| formula | space group | system | expt. | method | remark | result |
|---|---|---|---|---|---|---|
| hexagonal CsLaTi2Te6 | P-6m2, No. 187 | - | - | DFT (LDA) | - | DOS within ~0.2 eV of E_F 0.522 states/eV per atom |
| hexagonal HfZr | P-6m2, No. 187 | +2% biaxial strain in the (0001) plane, other dimensions held | - | DFT (LDA) | without LO-TO splitting | highest Γ-point phonon frequency 134 1/cm |
| tetragonal Pb2SnGeF8 | P4mm, No. 99 | on the lattice of Ca2SnGeF8 | - | HSE06@PBE | - | calculated bandgap energy 4.21 eV |
| tetragonal Sr2TiBiO6 | P4/mmm, No. 123 | on the lattice of Sr2TiNbO6 | - | DFT-PBEsol | - | average nearest-neighbor distance 2.088 angstrom; mean distance between the bismuth site and the 6 closest atoms 2.054 angstrom |
| NaPF4 | R-3m | - | - | rev-vdW-DF2 | doubtful | electron effective mass m* 2.31 m₀ |
| hexagonal HfPt6Si6 | P6/mmm, No. 191 | at 2.5 GPa | - | DFT-PBEsol | - | volume per atom 15.1 Å³ per atom |
| CaMg2Bi2 | P-3m1 | -1% uniaxial strain along [1-100] | unstrained CaMg2Bi2 (P-3m1): volume 29.57 Å³/atom (173 K, diffraction) | PET-OMat-S (machine-learned potential) | - | volume per atom 30.7 Å³ per atom |
| cubic Mn8Hg4B | Fd-3m, No. 227 | - | - | DFT-PBE | - | volume per atom 18.2 Å³ per atom |
| WMoO6 | P21/m | +0.75% biaxial strain in the (001) plane | - | rev-vdW-DF2 | - | volume per atom 12.8 Å³ per atom |
| tetragonal Hf2GeSiO8 | I-4m2, No. 119 | - | - | DFT-PBEsol | - | volume per atom 11.3 Å³ per atom |
| cubic palladium monosilicide (PdSi) | Pm-3m, No. 221 | at 1.5 GPa | - | DFT-PBE | - | DOS within ~0.2 eV of E_F 0.335 states/eV per atom; mean Fermi speed 9.381 10⁵ m/s |
| TiTa | Cmmm | -1.6% uniaxial strain along [100] | - | PET-OMAD-S (machine-learned potential) | without LO-TO splitting | highest Γ-point phonon frequency 182 1/cm |
| tetragonal Mg2ZnCdO4 | P-4m2, No. 115 | - | - | DFT-PBEsol | - | calculated minimum direct band gap 1.312 eV |
| tetragonal Fe2Co2Ni | I4mm, No. 107 | - | - | MACE-MPA-0 (machine-learned potential) | - | volume per atom 11.4 Å³ per atom |
| MgCdZn2O4 | P3m1 | - | - | DFT-PBE | - | hole effective mass (harmonic mean over directions) 0.757 m₀ |
| orthorhombic Na6GeTe | Pmmm, No. 47 | - | - | PET-OMAD-S (machine-learned potential) | without LO-TO splitting | highest Γ-point phonon frequency 244 1/cm |
| orthorhombic TaIrSi2 | Pmn2_1, No. 31 | - | - | PET-OMat-S (machine-learned potential) | - | volume per atom 14.5 Å³ per atom |
| trigonal Ga2PAs | P3m1, No. 156 | - | - | DFT (r2SCAN) | - | isotropic shear modulus μ (Hill approximation) 52.62 GPa; Hill Young's modulus E_H 129.4 GPa; elastic stiffness c11 158.7 GPa; elastic stiffness c12 45.42 GPa; elastic stiffness c13 35.16 GPa |
| rhombohedral TaNbC2 | R-3m, No. 166 | -3% biaxial strain in the (0001) plane | - | DFT-PBE | - | perpendicular strain ε_⊥ along the (0001) normal 2.160 % |
| tetragonal CdSnO2 | P4/nmm, No. 129 | at 0.5 GPa | - | r2SCAN+rVV10 | - | hole effective mass (harmonic mean over directions) 0.616 m₀ |
| trigonal AlBNP | P3m1, No. 156 | - | - | DFT-PBEsol | - | elastic stiffness c33 392.4 GPa; elastic stiffness c44 78.07 GPa; ν (Hill average) 0.227; polycrystalline longitudinal elastic wave velocity v_l 10.39 km s⁻¹; shear sound speed (polycrystalline) 6.178 km s⁻¹; Θ_D (elastic) 904.0 K |
| CuPt-type Ga2AsSb | - | +0.8% biaxial strain in the (11-20) plane | - | DFT-PBEsol | - | DOS within ~0.2 eV of E_F 0.028 states/eV per atom; E_strain 1.108 meV atom⁻¹; average of the two in-plane principal stresses (tension taken as positive) 0.969 GPa |
| orthorhombic ScIn2N3 | Cmc2_1, No. 36 | - | - | DFT (r2SCAN) | - | volume per atom 15.2 Å³ per atom |
| trigonal HgBe3S3Se | P3m1, No. 156 | - | - | DFT-PBE | - | calculated bandgap energy 1.22 eV |